With r²SCAN, we obtain for hexagonal Pt₃Mg₂O₈ [P6₃mc, hexagonal] (temperature: 300) a lattice thermal conductivity along [001] at room temperature obtained by solving the BTE with r2SCAN force constants of 7.77 W m-1 K-1.
Calculations on Sc2InO [P63/mmc] (temperature: 300) with r²SCAN (remark: without scattering by electrons; metallic, and in good metals electrons carry most of the heat; the lattice part leaves out scattering by electrons, so may be too high) yield a LTC in the direction of easiest heat flow at room temperature from the phonon Boltzmann equation at the r2SCAN level of 11.38 W m-1 K-1, an average lattice thermal conductivity κL at room temperature without isotope scattering (Boltzmann transport equation, r2SCAN) of 10.06 W m-1 K-1, a lattice thermal conductivity κa at room temperature from r2SCAN BTE calculations of 11.38 W m-1 K-1, a κ_lat,b (300 K, BTE, r2SCAN) of 11.38 W m-1 K-1 and a lattice thermal conductivity along [001] at room temperature obtained by solving the BTE with r2SCAN force constants of 7.36 W m-1 K-1.
With phonons at Γ and the response to a field (r2SCAN+rVV10), we obtain for orthorhombic SnCaBa [Pnma, orthorhombic] a DC dielectric constant specified in the AMSET settings of 25.5 and an effective polar-optical-phonon (POP) energy of 15 meV.
With r²SCAN, we obtain for orthorhombic EuB₂O₄ [Pbcn, orthorhombic] (remark: the magnetic order is undecided) a maximum magnetic moment on an individual atom of 6.76 Bohr magnetons, a volume magnetization μ0M of 0.96 T and an energy by which FM order is favored over the best competing order of 0.0 meV per magnetic atom.
With r²SCAN, we obtain for monoclinic Ti₂LiS₄ [C2/m, monoclinic] a crystal density of 3.04 g/cm³, an energy above the lowest-energy combination of other phases of -6 meV per atom, a cohesive energy of the solid of 4.86 eV/atom and an electronic density of states at the Fermi level N(EF) of 0.44 per eV per atom.
With strained cells' levels (r2SCAN, without spin-orbit coupling), we obtain for tetragonal InKTe₂ [I4/mcm, tetragonal] a CBM deformation potential E_def of 0.8 eV.
With PBEsol-1/2, we obtain for trigonal TiLi₂N₂ [P3̄m1, trigonal] a difference between the minimum direct gap and the fundamental gap in PBEsol-1/2 of 0.58 eV.
When V2O3 (R-3c) is measured, the linear thermal expansion coefficient is -8.6 10⁻⁶/K (along c, 295 K, literature value). When V2O3 (α-Al2O3 type (trigonal), R-3c) is measured, the Grüneisen parameter is 1.59 (single crystal, 273 K, from Hill average bulk modulus, ultrasonic pulse). With r2SCAN+U, quasi-harmonic to first order, we obtain for monoclinic V₂O₃ [C2/c, monoclinic] an average linear thermal expansion coefficient at room temperature (r2SCAN+U) of 5.1 ×10⁻⁶ K⁻¹, a mean linear thermal expansion coefficient from 300 to 1000 K calculated with r2SCAN+U of 6.6 ×10⁻⁶ K⁻¹, a r2SCAN+U Grüneisen parameter γ at room temperature of 1.068 and an αK_T at room temperature from r²SCAN+U of 3.24 MPa/K.